First-principles data

Formula, Space group, Case, Functional, Remark, Result, expt.
delta-titanium nitride, -, (001) plane strained biaxially by +1.5%, DFT (PBEsol), -, lowest optical-branch frequency at the BZ center (negative for an imaginary mode) 487.1 cm^-1, -
tetragonal MgZnO2, I41/amd, -, PBE+D3(BJ), -, volume per atom 9.6 Å³/atom, -
CuSbF2Br2, P4mm, on the lattice of CuSbF2Cl2, PBE+D3, -, density of states N(E) averaged over approximately EF ± 0.2 eV 0.090 states/eV per atom, -
rhombohedral WTiCSi, R3m, -, r2SCAN meta-GGA, -, density of states N(E) averaged over approximately EF ± 0.2 eV 0.686 states/eV per atom; average band velocity magnitude at EF 3.928 10⁵ m/s, -
trigonal YScAlN3, P3m1, -2.4% [1-100] uniaxial strain, HSE06 hybrid DFT, -, theoretical band gap Eg 1.22 eV, -
altaite (lead telluride), -, -, r2SCAN meta-GGA, -, theoretical minimum direct energy gap 1.092 eV, "smallest direct gap 0.32 eV (rocksalt, 300 K, direct)"
ZrPtS2Se2, -, "nanosheet, +3% in-plane uniaxial strain perpendicular to the shortest lattice vector, other dimensions fixed", GFN1-xTB (tight binding), doubtful, CBM effective mass 0.62 m0, -
tetragonal La3Ta2N3O4, I-4m2, -, r2SCAN meta-GGA, -, lattice parameter along the a axis 4.043 Å; unit-cell edge length c 20.75 Å; mass density 8.660 g/cm^3; avg. NN distance rNN 2.174 Å; minimum first-shell distance around O 2.028 Å; longest O–neighbour distance in the first coordination sphere 2.325 Å, -
trigonal SrZn2N2, P-3m1, -, PBE+rVV10L, -, theoretical band gap Eg 0.45 eV, band gap 1.6 eV (powder)
Ba2BiIrO6, Fm-3m, -, DFT (PBEsol), -, mass density 8.457 g/cm^3; avg. NN distance rNN 2.199 Å; lattice parameter along the a axis 8.463 Å; average distance from the Bi site to its 6 nearest neighbors 2.271 Å, "a = 8.518 Å (cubic rock-salt-ordered double perovskite, 500 K)"
TiNbB2, P4/mmm, on the lattice of TiNbC2, LDA (VWN)+SOC, -, density of states N(E) averaged over approximately EF ± 0.2 eV 0.321 states/eV per atom; average band velocity magnitude at EF 7.103 10⁵ m/s, -
trigonal InAl2N3, P3m1, -, r2SCAN meta-GGA, -, static dielectric constant κ 9.5, -
rhombohedral ScAl5N6, R32, -, MACE-MPA-0+D3(BJ) (machine-learned potential), -, lowest optical-branch frequency at the BZ center (negative for an imaginary mode) 132.2 cm^-1, -
monoclinic ZrPtGe2Si2, C2, -, DFT-LDA, -, density of states N(E) averaged over approximately EF ± 0.2 eV 0.512 states/eV per atom, -
hexagonal In2SeS, P63mc, P = 1 GPa, PET-OMat-S+D3(BJ) (machine-learned potential), -, volume per atom 27.0 Å³/atom, -
rock-salt hafnium carbide, Fm-3m, -, DFT (PBEsol), -, density of states N(E) averaged over approximately EF ± 0.2 eV 0.143 states/eV per atom; GH 192.3 GPa; E_Hill 461.1 GPa; elastic stiffness coefficient c11 553.7 GPa; elastic stiffness coefficient c12 106.1 GPa; elastic stiffness coefficient c44 173.7 GPa, "shear modulus 179 GPa (ceramic, 298 K, self-bonded sintered compact), Young's modulus 464 GPa, C11 500 GPa (B1 NaCl, 298 K), C12 114 GPa (B1 NaCl, 298 K), C44 180 GPa (B1 NaCl, 298 K)"
hexagonal rhodium monotelluride, P63/mmc, -, HSE06 hybrid DFT, -, theoretical band gap Eg 0.00 eV, -
alpha-V2O5, Pmmn, at 2 GPa, HSE03, -, theoretical minimum direct energy gap 3.236 eV, "V2O5 (Pmmn) at ambient pressure: smallest direct gap 2.3 eV (powder, diffuse reflectance)"
trigonal GaAl2N3, P3m1, -, GW (G₀W₀@PBE), -, theoretical band gap Eg 4.14 eV, "GaAl2N3 (alloy, P63mc): band gap 4.87 eV (film, optical transmittance and reflectance)"
ZrMn4Al8, I4/mmm, at 2 GPa, r2SCAN meta-GGA, -, volume per atom 13.7 Å³/atom, -
SbBN2, R3m, -, DFT-LDA, -, volume per atom 10.5 Å³/atom, -
orthorhombic NbCrN2, Pmm2, +1.2% [001] uniaxial strain, WC, -, volume per atom 9.4 Å³/atom, -
Na2ZnCr2O6, Fdd2, -, PBE+U, -, largest local spin magnetic moment μ_spin 2.040 μ_B, -
cubic MoPtMn2, F-43m, -, DFT (PBE), -, theoretical band gap Eg 0.00 eV, -
tetragonal MgSnO2, P4mm, -, MACE-MPA-0 (machine-learned potential), doubtful: it includes the strain energy of another functional's geometry, ΔEf -1.89 eV per atom, -
MnWO4, P2/c, +3% biaxial strain in the (100) plane, r²SCAN+rVV10, doubtful, CBM effective mass 2.28 m0, -
SnSi3C2Ge2, Pm, +1.5% shear strain between [001] and [010], DFT (PBE), -, avg. NN distance rNN 2.088 Å; minimum first-shell distance around Sn 2.319 Å; longest Sn–neighbour distance in the first coordination sphere 2.319 Å, -
monoclinic Ga6N5P, Cm, +1.5% [010] uniaxial strain, GFN1-xTB (tight binding), -, strain energy 1.288 meV per atom; tension-positive uniaxial stress 1.903 GPa, -
LuAlTa2O8, P2, -, DFT (PBE), -, CBM effective mass 2.42 m0, -
CrB-type YGe, -, -, DFT-LDA, without LO-TO splitting, maximum zone-center phonon frequency (no LO-TO splitting) 216 cm^-1, -
MgHg2CoO4, Cm, -, SevenNet-l3i5 (machine-learned potential), -, volume per atom 15.0 Å³/atom, -
hexagonal Mn3Pt, P63/mmc, +3% [1-100] uniaxial strain, DFT (PBE), -, electronic DOS g(EF) 0.502 states/eV per atom, -